PBE predicts that monoclinic InGa<sub>2</sub>AlSb<sub>4</sub> in Cm (remark: doubtful) has an elastic Debye temperature θ<sub>D</sub> of 233.0 K.
LAK predicts that rutile TaO2 in P42/mnm (remark: doubtful: it includes the strain energy of another functional's geometry) has a ΔH<sub>f</sub> of -2.88 eV per atom.
LDA gives cubic DyInLi2 in Fm-3m a spin polarisation of the electronic states near the Fermi level of -93.89 % and a highest spin magnetic moment among all atomic sites of 4.639 μ_B.
HSE06@PBE predicts that monoclinic GeSiO<sub>4</sub> in P2<sub>1</sub> (-0.75% biaxial strain in the (001) plane) has a calculated band-gap energy of 5.93 eV.
PBE+U predicts that monoclinic Rb<sub>2</sub>PdNi<sub>3</sub>O<sub>6</sub> in C2/m has a highest spin magnetic moment among all atomic sites of 1.740 μ_B.
PBE+U predicts that tetragonal Eu<sub>2</sub>Mn<sub>9</sub>Ru<sub>5</sub> in I-42m has a highest spin magnetic moment among all atomic sites of 6.670 μ_B.
rev-vdW-DF2 gives FeSe in Fm-3m (remark: not the ground state; doubtful) an energy per atom referenced to the P4/nmm structure of 365.7 meV atom⁻¹.
PBE gives monoclinic Ti<sub>3</sub>PtSi<sub>4</sub> in Pm (+1.5% biaxial strain in the (001) plane) an atomic volume of 15.1 Å³ per atom.
PBEsol predicts that trigonal MgCdNF in P3m1 has an a of 3.509 Å, a c-axis length of 5.735 Å, a calculated density of 4.608 g cm⁻³, an average nearest-neighbour interatomic distance of 2.046 Å, a shortest center-to-vertex distance in the N coordination polyhedron of 2.062 Å and a distance from nitrogen to the furthest atom in its first coordination sphere of 2.066 Å.
PBE predicts that orthorhombic TiNiGe<sub>2</sub>Si<sub>2</sub> in F222 has an a of 4.875 Å, a cell parameter along the b axis of 8.112 Å, a c-axis length of 8.849 Å, a calculated density of 5.846 g cm⁻³ and an average nearest-neighbour interatomic distance of 2.607 Å.
PBE predicts that trigonal NiPtCu in P3m1 has a ΔH<sub>f</sub> of -0.01 eV per atom.
HSE06 predicts that cubic Ti<sub>3</sub>AlN in Pm-3m (+2% uniaxial strain along [110]) has a calculated band-gap energy of 0.00 eV.
PW91 predicts that CoF2 in P42/mnm (+1.6% biaxial strain in the (001) plane) has a highest spin magnetic moment among all atomic sites of 2.643 μ_B, a strain-induced change in total energy of 2.048 meV atom⁻¹ and an avg. in-plane stress (+ = tension) of 2.039 GPa. As measured, unstrained CoF2 (P42/mnm) has an ordered moment of 2.57 μB (for Co, at a low temperature).
MACE-MPA-0 (machine-learned potential) gives hexagonal Pd<sub>2</sub>Ru<sub>2</sub>GeSi in P-6m2 (remark: without LO-TO splitting) a maximum zone-center phonon frequency (no LO-TO splitting) of 291 cm⁻¹.
PET-MAD-S 1.6 (machine-learned potential) gives Ge2Pb9C in P3m1 a lowest Γ-point phonon frequency excluding acoustic modes (imaginary reported as negative) of 12.82 cm⁻¹.
LDA predicts that monoclinic CdGaS<sub>2</sub>Cl in P2/m (remark: doubtful) has an average high-frequency dielectric constant of 6.723 and a polarization-averaged long-wavelength refractive index of 2.593.
PBE predicts that CdMgTe2 in P3m1 has a ΔH<sub>f</sub> of -0.67 eV per atom.
PBEsol gives tetragonal Ba<sub>2</sub>TiSnO<sub>6</sub> in P4/mmm (-1% biaxial strain in the (100) plane) a strain-induced change in total energy of 2.922 meV atom⁻¹ and an avg. in-plane stress (+ = tension) of -3.576 GPa.
PBEsol gives Ag2S in Pn-3m an electron effective mass m* of 0.36 mₑ. Measurements on Ag2S (β) find an electron mass of 0.23 m_e.
PET-OMat-S (machine-learned potential) gives cubic MnCoS in F-43m an atomic volume of 13.5 Å³ per atom.
PBE predicts that GaScNAs in P3m1 has an atomic volume of 18.5 Å³ per atom.
LDA gives Na3H6TaO7 in R3 (+0.8% biaxial strain in the (0001) plane) a calculated E<sub>g</sub>^dir of 4.409 eV.
GFN1-xTB (tight binding) gives anatase TiO<sub>2</sub> (+2.4% biaxial strain in the (001) plane, other dimensions held) a calculated E<sub>g</sub>^dir of 1.750 eV. When unstrained TiO2 (anatase, I41/amd) is measured, the smallest direct gap is 3.5 eV.
PBE predicts that TaNbBi2 in Cm has an atomic volume of 23.7 Å³ per atom.
PBE gives cubic Pd in Fm-3m an atomic volume of 15.3 Å³ per atom. When Pd (Fm-3m) is measured, the volume is 14.75 Å³/atom (diffraction).
SevenNet-0 (machine-learned potential) gives a two-dimensional structure of In<sub>2</sub>TeSe (+3% biaxial strain in its plane) a strain-induced change in total energy of 10.80 meV atom⁻¹ and a mean in-plane 2D stress (positive = tensile) of 1.375 N/m.
GFN1-xTB (tight binding) gives TaMo3S8 in P-6m2 (-0.5% biaxial strain in the (0001) plane) (remark: doubtful: it relaxed to a cell whose proportions differ from the given one's by over 8%) a density of electronic states g(E) within roughly 0.4 eV on either side of the Fermi level of 0.213 states/eV per atom, a strain-induced change in total energy of 0.472 meV atom⁻¹ and an avg. in-plane stress (+ = tension) of -0.959 GPa.
PBEsol gives orthorhombic perovskite KNbO<sub>3</sub> an a of 3.963 Å, a cell parameter along the b axis of 5.681 Å, a c-axis length of 5.698 Å, a calculated density of 4.660 g cm⁻³ and an average nearest-neighbour interatomic distance of 2.077 Å. When it is measured, a = 4.007 Å (perovskite, on the paper's own axes) and the density is 4.64 g/cm³ (298 K).
PET-MAD-S 1.6 (machine-learned potential) gives orthorhombic CdIn<sub>2</sub>Se<sub>4</sub> in Fmm2 an atomic volume of 29.1 Å³ per atom.
PBEsol predicts that orthorhombic NbRh in Pmma (-1% uniaxial strain along [010]) has an atomic volume of 15.3 Å³ per atom. Measurements on unstrained NbRh (Pmma) find a volume of 15.25 Å³/atom (diffraction).
PBEsol predicts that orthorhombic Li<sub>4</sub>TeSeO<sub>8</sub> in Amm2 (-1.5% biaxial strain in the (001) plane) has an atomic volume of 11.3 Å³ per atom.
LDA gives monoclinic SnSiO<sub>4</sub> in C2 (+3% biaxial strain in the (010) plane) an atomic volume of 18.0 Å³ per atom.